Calculated properties

compound	space group	expt.	functional	result
Co4NiZr	F-43m, cubic	-	r2SCAN meta-GGA	mean Bader basin volume (Zr) 12.7 Å³; mean Bader basin volume (Co) 12.3 Å³; mean Bader basin volume (Ni) 13.5 Å³
FeIr6V	P4/mmm, tetragonal	-	r2SCAN meta-GGA	calculated band gap with spin-orbit coupling 0.00 eV
Al2MgRh3	P-3m1, trigonal	-	r2SCAN meta-GGA	colour CIELAB (L*) 77; colour CIELAB (a*) 1; colour CIELAB (b*) 3; colour CIELAB (C*) 3
CsMnO8Se2	C2/m, monoclinic	-	r2SCAN meta-GGA	Curie Weiss temperature -82 K
beta-As2Ni2O7	-	-	r²SCAN+U	electron mass (at 5° from the normal to the ab plane) 0.36 m_e; electron mass (at 5° from a) 0.38 m_e; electron mass (along b) 0.38 m_e
Bi4Pb7Se13	C2/m, monoclinic	volume 28.43 Å³/atom (100 K, diffraction)	r²SCAN+rVV10	volume 29 Å³ per atom
B2EuH8	Fdd2, orthorhombic	-	r²SCAN shifted to the HSE06 gap	refractive index at long wavelengths 1.67; electronic permittivity 2.79; refractive index at 589 nm 1.72; birefringence at long wavelengths 0.033; birefringence at 589 nm 0.043; Abbe number 15
Ba4FeOs2O12	R-3m	-	r2SCAN meta-GGA	states at Fermi level with spin-orbit coupling 0.38 per eV per atom
ErAgSi	P-62m	-	r2SCAN meta-GGA	electrons per atom (filled shells, Er 5d) 2.2; band centre from the Fermi level (filled shells, Er 5d) -2.74 eV; electrons per atom (filled shells, Ag 4d) 9.7; band centre from the Fermi level (filled shells, Ag 4d) -5.47 eV; electrons per atom (filled shells, Si 3p) 3.3; band centre from the Fermi level (filled shells, Si 3p) -2.67 eV
AgEuF6Fr2	Fm-3m, cubic	-	r2SCAN meta-GGA	volume 20 Å³ per atom
AlEu2Pt4Si3	P-4m2, tetragonal	-	r2SCAN meta-GGA	plasma frequency 3.28 eV; rms Fermi velocity 3.13 ×10⁵ m/s; resistivity times mean free path 15.9 ×10⁻¹⁶ Ω m²; lowest plasma frequency 2.16 eV; highest plasma frequency 3.72 eV; resistivity times mean free path along best axis 12.7 ×10⁻¹⁶ Ω m²
PdRbTl	P21/m, monoclinic	-	r2SCAN meta-GGA	states at Fermi level with spin-orbit coupling 0.31 per eV per atom